* Sn3Ge5S3Se5 [Pm]: DFT-r2SCAN computed band gap 0.8 eV
* SiC2O6 [C222]: DFT-PBEsol (remark: doubtful) mean distance from Si to its 4 nearest neighbours 1.599 Å
* BaZrTe$_{6}$ (barium zirconium telluride) [Amm2]: PBE+D3(BJ) formation energy -0.7 eV per atom
* silver thiophosphate [Pmn2$_{1}$], (1 0 0) surface plane, 11.3 Å film: DFT-PBEsol surface energy 0.3 J/m²
* HfNF [P$\bar{1}$], (0 0 1) surface plane, 15.9 Å film: DFT-PBE electron affinity 3.4 eV
* Rb4Au7Sn2 [R-3m]: DFT-PBEsol density 8.404 g/cm³, mean distance to the nearest neighbour 2.917 Å, lattice constant a 6.806 Å, lattice constant c 28.94 Å, mean distance from Rb to its 17 nearest neighbours 3.895 Å [lab value: a = 6.801, c = 29.09 Å (diffraction)]
* Hf$_{3}$As$_{2}$S$_{3}$ [P$\bar{6}$2m]: DFT-r2SCAN (remark: doubtful: the cell is unstable against strain in DFT) bulk modulus 103 GPa
* GeSb$_{2}$SeTe$_{3}$ [R3m], neutral vacancy on the germanium sublattice (VGe), 28-atom cell: rev-vdW-DF2 net spin moment of the cell 0.012 μB, largest spin moment on one atom 0.001 μB